Formation energy: calculated and measured

### alpha-PdCl2
| source | value | notes |
|---|---|---|
| lab | -189.9 kJ/mol, or -0.6561 eV/atom | formation enthalpy, 298 K |
| HSE06+D3 | -0.649 eV/atom | calculated |
| DFT-r2SCAN | -0.639 eV/atom | calculated |
| r²SCAN+rVV10 | -0.675 eV/atom | calculated |

### AlCl3 (C2/m)
| source | value | notes |
|---|---|---|
| lab | -704.3 kJ/mol, or -1.825 eV/atom | formation enthalpy, 298.15 K, evaluated thermochemical table |
| DFT-HSE06 | -1.661 eV/atom | calculated |
| DFT-r2SCAN | -1.782 eV/atom | calculated |
| DFT-PBE | -1.559 eV/atom | calculated |

### LiHSO4 (P21/c)
| source | value | notes |
|---|---|---|
| lab | -1143 kJ/mol, or -1.692 eV/atom | formation enthalpy |
| r²SCAN+rVV10 | -1.667 eV/atom | calculated |

### β-GeSe2 (P21/c)
| source | value | notes |
|---|---|---|
| lab | -102 kJ/mol, or -0.353 eV per atom | formation enthalpy, by combustion calorimetry in fluorine |
| r²SCAN+D4 | -0.3 eV/atom | calculated |
| r²SCAN+rVV10 | -0.292 eV/atom | calculated |
| optB86b-vdW | -0.21 eV/atom | calculated |

### TiP (P63/mmc)
| source | value | notes |
|---|---|---|
| lab | -283 kJ/mol, or -1.47 eV/atom | formation enthalpy, hexagonal, 298 K |
| lab | -282.8 kJ/mol, or -1.466 eV/atom | formation enthalpy, 298 K |
| DFT-r2SCAN | -1.314 eV/atom | calculated |
| DFT-PBE | -1.217 eV/atom | calculated |
| DFT-PBEsol | -1.278 eV/atom | calculated |

### fluor-topaz (Al2SiO4F2)
| source | value | notes |
|---|---|---|
| lab | -3084.5 kJ/mol, or -3.5521 eV/atom | formation enthalpy, topaz, 298.15 K |
| lab | -3084 kJ/mol, or -3.552 eV/atom | formation enthalpy, topaz, powder, 298.15 K, oxide-melt solution calorimetry with ancillary data |
| DFT-r2SCAN | -3.428 eV/atom | calculated |
| DFT-HSE06 | -3.281 eV/atom | calculated |

### Ca3Hg (Pnma)
| source | value | notes |
|---|---|---|
| lab | -118 kJ/mol, or -0.307 eV/atom | formation enthalpy, 298 K, Knudsen effusion mass spectrometry |
| DFT-r2SCAN | -0.347 eV/atom | calculated |
| r²SCAN+rVV10 | -0.342 eV/atom | calculated |
| DFT-PBE | -0.313 eV/atom | calculated |

### PbF4 (I4/mmm)
| source | value | notes |
|---|---|---|
| lab | -225.1 kcal/mol, or -1.952 eV/atom | formation enthalpy, single crystal, 298 K |
| DFT-r2SCAN | -2.038 eV/atom | calculated |
| DFT-HSE06 | -1.891 eV/atom | calculated |
| DFT-PBE | -1.827 eV/atom | calculated |

### Ca14Si19 (R-3c)
| source | value | notes |
|---|---|---|
| lab | -1500 kJ/mol, or -0.46 eV per atom | formation enthalpy, give or take 0.024, at 298 K, from vapour pressures by Knudsen effusion |
| lab | -1465 kJ/mol, or -0.4602 eV/atom | formation enthalpy, powder, 298 K, Knudsen effusion mass spectrometry and microbalance |
| DFT-r2SCAN | -0.526 eV/atom | calculated |

### alpha-WC
| source | value | notes |
|---|---|---|
| lab | -9.1 kcal/mol, or -0.197 eV/atom | formation enthalpy, hexagonal |
| lab | -41 kJ/mol, or -0.21 eV/atom | formation enthalpy, simple hexagonal metal sublattice, 298 K |
| lab | -40.16 kJ/mol, or -0.2081 eV/atom | formation enthalpy, powder, 298.15 K, combustion calorimetry |
| DFT-HSE06 | -0.184 eV/atom | calculated |
| DFT-PBE | -0.213 eV/atom | calculated |
| DFT (LDA) | -0.254 eV/atom | calculated |

### Cr5Al8 (R3m)
| source | value | notes |
|---|---|---|
| lab | -197 kJ/mol, or -0.157 eV/atom | formation enthalpy, γ2 |
| PET-OMat-S (machine-learned potential) | -0.033 eV/atom | calculated |
| DFT-r2SCAN | -0.053 eV/atom | calculated |
| MACE-MPA-0 (machine-learned potential) | -0.056 eV/atom | calculated |

### PaCl5 (C2/c)
| source | value | notes |
|---|---|---|
| lab | -1145 kJ/mol, or -1.9779 eV/atom | formation enthalpy, single crystal, 298 K |
| lab | -1143 kJ/mol, or -1.974 eV per atom | formation enthalpy, give or take 0.026, at 298 K, from enthalpies of solution |
| lab | -1144.7 kJ/mol, or -1.9773 eV/atom | formation enthalpy, 298 K |
| optB86b-vdW | -2.037 eV/atom | calculated |
| rev-vdW-DF2 | -2.001 eV/atom | calculated |
| r²SCAN+rVV10 | -2.158 eV/atom | calculated |

### MoSe2 (P63/mmc)
| source | value | notes |
|---|---|---|
| lab | -234.4 kJ/mol, or -0.8098 eV/atom | formation enthalpy, 298 K, fluorine combustion calorimetry |
| lab | -234.2 kJ/mol, or -0.8091 eV/atom | formation enthalpy, powder, 298.15 K, fluorine-combustion calorimetry |
| HSE06+D3 | -0.761 eV/atom | calculated |

### SrI2·6H2O (P321)
| source | value | notes |
|---|---|---|
| lab | -571.2 kcal/mol for SrI2(H2O)6, or -1.18 eV/atom | formation enthalpy, single crystal, 298 K |
| lab | -2397 kJ/mol for SrI2(H2O)6, or -1.183 eV/atom | formation enthalpy, trigonal |
| r²SCAN+rVV10 | -1.225 eV/atom | calculated |

### 2H-WSe2
| source | value | notes |
|---|---|---|
| lab | -185.3 kJ/mol, or -0.6402 eV/atom | formation enthalpy, 298 K |
| lab | -185.5 kJ/mol, or -0.6409 eV/atom | formation enthalpy, powder, 298.15 K, fluorine combustion calorimetry |
| lab | -190 kJ/mol, or -0.64 eV per atom | formation enthalpy, at 298 K |
| DFT-HSE06 | -0.633 eV/atom | calculated |
| DFT-PBE | -0.561 eV/atom | calculated |
| PBE0 | -0.638 eV/atom | calculated |

### Bi2Ge3Te6 (R-3m)
| source | value | notes |
|---|---|---|
| lab | -234 kJ/mol, or -0.22 eV/atom | formation enthalpy |
| lab | -266.9 kJ/mol, or -0.2515 eV/atom | formation enthalpy, powder, 298 K, EMF of concentration cells |
| DFT (LDA) | -0.153 eV/atom | calculated |
| rev-vdW-DF2 | -0.154 eV/atom | calculated |
| r²SCAN+D4 | -0.122 eV/atom | calculated |